Calculated properties

Cu2FeSnSe4 (I-42m), -0.5% uniaxial strain along [110]
functional: MACE-MPA-0 (machine-learned potential)
volume: 23.5 A^3/atom

TiW3 (C2/m, monoclinic), -1% axial strain in the [010] direction
functional: PBEsol
average DOS within approximately ±0.2 eV of the Fermi level: 0.670 states/eV per atom
strain energy per atom: 1.289 meV per atom
applied uniaxial stress (σ > 0 for tension): -2.796 GPa

Ta3W2Cr3N4 (P4mm), at 4 GPa
functional: PBE
relative volume variation: -1.258 %

Cu2GeSTe2 (P3m1, trigonal), fixed Sn2GeSTe2 cell
functional: PBEsol
mean nearest-neighbour distance: 2.517 Å
d_avg (Cu site to first-shell neighbours): 2.764 Å

CaAl2HfO6 (R32, rhombohedral)
functional: PBE
volume: 10.1 A^3/atom

Ba2ZrSnO6 (Fm-3m)
functional: r2SCAN
remark: without LO-TO splitting
highest optical phonon frequency at Γ: 776 1/cm

Hf2Nb2CrN5 (I4/mmm, tetragonal), under biaxial strain of -2.4% in the (001) plane
functional: PET-OMat-S (machine-learned potential)
strain energy per atom: 21.76 meV per atom
mean in-plane stress σ∥ (positive = tensile): -14.12 GPa

CdZn3Te4 (P3m1, trigonal)
functional: PBE0@PBE
calculated bandgap energy: 2.51 eV

rock-salt SiC (Fm-3m)
functional: rev-vdW-DF2
volume: 8.3 A^3/atom
lab value: SiC (R3m): volume = 10.35 Å³/atom (diffraction)

KBi2 (Fd-3m)
functional: PBEsol
remark: doubtful
average DOS within approximately ±0.2 eV of the Fermi level: 0.613 states/eV per atom

PtPd2NiSi2 (P-4m2)
functional: PET-OMat-S (machine-learned potential)
E_f: -0.57 eV per atom

YInGeSiO7 (P1, triclinic), under biaxial strain of -1% in the (001) plane
functional: PBEsol
me*: 0.39 m₀

Ca2Cu (Pnma, orthorhombic), +1.2% axial strain in the [100] direction
functional: PBE
average DOS within approximately ±0.4 eV of the Fermi level: 0.778 states/eV per atom

Cd3Ga2O6 (R3m), -1.5% uniaxial strain along [11-20]
functional: PBE
strain energy per atom: 0.325 meV per atom
applied uniaxial stress (σ > 0 for tension): -0.577 GPa

TiH2 (P42/mnm, tetragonal)
functional: PBEsol
average DOS within approximately ±0.2 eV of the Fermi level: 0.307 states/eV per atom
directionally averaged bare plasma frequency: 2.499 eV
Drude plasma frequency for light polarized in the basal plane: 2.628 eV
directionally averaged resistivity–mean free path product: 23.83 10⁻¹⁶ Ω m²
resistivity–mean free path product in the basal plane: 22.84 10⁻¹⁶ Ω m²
relative energy (fluorite-type polymorph taken as zero): 240.5 meV per atom

LuYO3 (P3m1, trigonal)
functional: PBE
E_f: -3.58 eV per atom

RuCu3 (Cmmm), on the lattice of CoCu3
functional: PBE
⟨vF⟩: 5.213 10⁵ m/s

LaInGa (P-6m2, hexagonal), under biaxial strain of -0.75% in the (10-10) plane
functional: PET-OMat-S (machine-learned potential)
strain energy per atom: 0.968 meV per atom
mean in-plane stress σ∥ (positive = tensile): -0.769 GPa

Mo7CrN8 (Pmm2), -1.2% biaxial strain in the (001) plane
functional: PBEsol
average DOS within approximately ±0.4 eV of the Fermi level: 0.453 states/eV per atom
strain energy per atom: 7.331 meV per atom
mean in-plane stress σ∥ (positive = tensile): -10.13 GPa

NiIrCo (P3m1), +3% shear strain between [0001] and [11-20]
functional: PBEsol
remark: doubtful
average DOS within approximately ±0.4 eV of the Fermi level: 1.407 states/eV per atom
maximum spin magnetic moment on a single atom: 1.606 μB
strain energy per atom: 4.089 meV per atom
shear stress τ: 3.638 GPa

MoPt2Si3 (Pmc21)
functional: PET-OMAD-S (machine-learned potential)
E_f: -0.70 eV per atom

Cd2ZnS2Se (I-4m2, tetragonal), under biaxial strain of +1% in the (001) plane
functional: PBEsol
lowest zone-center optical phonon frequency (negative if imaginary): 42.50 1/cm

WMo (Cmme), +0.75% biaxial strain in the (001) plane
functional: PBE
volume: 16.2 A^3/atom

wurtzite AlN (P63mc), +2.4% shear strain between [0001] and [11-20]
functional: PW91
hole eff. mass (directional harmonic avg.): 0.697 m₀
strain energy per atom: 2.167 meV per atom
shear stress τ: 2.678 GPa